We ran PBE on a film, in (001) orientation, of magnesium sulfide (approximately 10 Å thick, with Zn on the outermost Mg sites) and found that its E_vac − E_CBM is 5.27 eV. We ran PBE0@PBE on K4ZnP2 [R-3m] and found that its theoretical energy gap is 2.21 eV. When BeCoNiGe [F-43m] is calculated with MACE-MPA-0 (machine-learned potential), the ΔE_f is -0.29 eV per atom. When SrCoNiAs2 [I-4m2] is calculated with SevenNet-l3i5 (machine-learned potential), the Voigt–Reuss–Hill shear modulus is 21.80 GPa, the Young's modulus E in the Hill approximation is 57.71 GPa, the C11 is 141.3 GPa, the C12 is 38.97 GPa, the C13 is 50.99 GPa and the C33 is 43.48 GPa. When the (0001) surface of hexagonal La2O3 [P-3m1] (12.4 Å film) is calculated with PBE, the γ_surf is 0.63 J/m^2. When a neutral indium-site vacancy in Sc2InN3 [C2/m] (cell size N_atoms = 36) is calculated with PBE (remark: doubtful), the total spin magnetic moment of the cell is 0.400 μB and the maximum site-projected spin moment is 0.098 μB. In experiments on CaSi2 (R-3m), a = 3.825, c = 15.882 Å (3-layer polytype, powder X-ray diffraction). In experiments on CaSi2 (C12, R-3m), the density is 2.5 g/cm³. When 3R-calcium disilicide [R-3m] is calculated with PBEsol, the a-axis length is 3.811 angstrom, the c-axis lattice parameter is 15.69 angstrom, the crystallographic density D_x is 2.430 g/cc, the mean NN distance is 2.624 angstrom and the shortest nearest-neighbor distance is 2.405 angstrom. When PdTeSe(11-20) surface [P3m1] (thickness t = 7.9 Å) is calculated with PBE, the mean NN distance is 2.587 angstrom, the height difference between the highest and lowest nuclei in the film is 6.393 angstrom and the shortest nearest-neighbor distance is 2.551 angstrom. We ran LDA on alpha-cristobalite-like carbon dioxide(100) surface (thickness t = 6.1 Å) and found that its ionization potential is 9.68 eV. When SnCSi4 [P2/c] is calculated with r2SCAN (remark: doubtful: it includes the strain energy of another functional's geometry), the ΔE_f is 0.29 eV per atom. We ran rSCAN on a carbon atom occupying an arsenic lattice site (site 1 of 2) in Ga6P3As2Sb [P3m1] (1 in every 6 substituted) (remark: doubtful: the moment doesn't fit the electron count, so bands are partly filled on this k-mesh) and found that its total spin magnetic moment of the cell is 0.552 μB and its maximum site-projected spin moment is 0.034 μB. We ran PBE on a (110) film of AlN (about 11 Å thick, with Ga for the outermost Al) and found that its E_vac − E_CBM is 3.60 eV.